Simulation summary

As measured, unstrained BaO3Ti (P4mm) has a highest zone-centre phonon of 515 cm⁻¹ (single crystal, Raman).
Task: estimate the rigid-ion Morse (force field) result for tetragonal perovskite BaO3Ti (ε_biax = +1.6% in the (100) plane) (remark: doubtful; without LO-TO splitting).
Answer: highest optical phonon frequency at Γ 644 1/cm